SevenNet-l3i5+D3(BJ) (machine-learned potential) predicts that MoK2OCl5 in I4mm, #107 (uniaxially strained by -1% along [100]) has a volume of 25.7 Å³ per atom. In the lab, unstrained MoK2OCl5 (Pnma) shows a volume of 25.21 Å³/atom (diffraction).

DFT (PBEsol) predicts that Ta5V3 in P4/mmm, #123 has a volume of 15.9 Å³ per atom.

r2SCAN meta-GGA gives La2Li3AlSn4 in P-4m2 a volume of 23.4 Å³ per atom.

r2SCAN meta-GGA predicts that Ru4IrRhSi2 in P-4m2 has a volume of 13.7 Å³ per atom.

r2SCAN meta-GGA gives NiV3O8 in Cm, #8 a volume of 11.1 Å³ per atom.

TM gives BeSiSb2 in Fdd2, #43 a volume of 24.0 Å³ per atom.

r2SCAN+rVV10 gives Sn4S2OSe3Te2 in Pm, #6 (+2.4% equibiaxial strain in (001)) a volume of 26.1 Å³ per atom.

HSE06 hybrid DFT gives HgZn2Te3 in P1, #1 a volume of 27.9 Å³ per atom.

MACE-MPA-0 (machine-learned potential) predicts that TaHf2Ge6 in C222, #21 has a volume of 17.2 Å³ per atom.

DFT (PBEsol) gives Ti3CrC2N2 in P-6m2, #187 a volume of 9.6 Å³ per atom.

PET-MAD-S 1.6 (machine-learned potential) gives Fr3KBr4 in Cmmm (+3% uniaxial strain along [010]) a volume of 48.7 Å³ per atom.

r2SCAN meta-GGA gives InAl4BAs6 in Cm a volume of 22.2 Å³ per atom.